PBEsol run on Heusler Ni2HfAl in Fm-3m finished: ΔH_f = -0.64 eV/atom [experiment: formation enthalpy = -232.8 kJ/mol (high-temperature direct synthesis calorimetry)]
AM05 run on Mg2Cu in Fddd finished: ΔH_f = -0.07 eV/atom [experiment: formation enthalpy = -26.4 kJ/mol (powder, solution calorimetry in liquid tin)]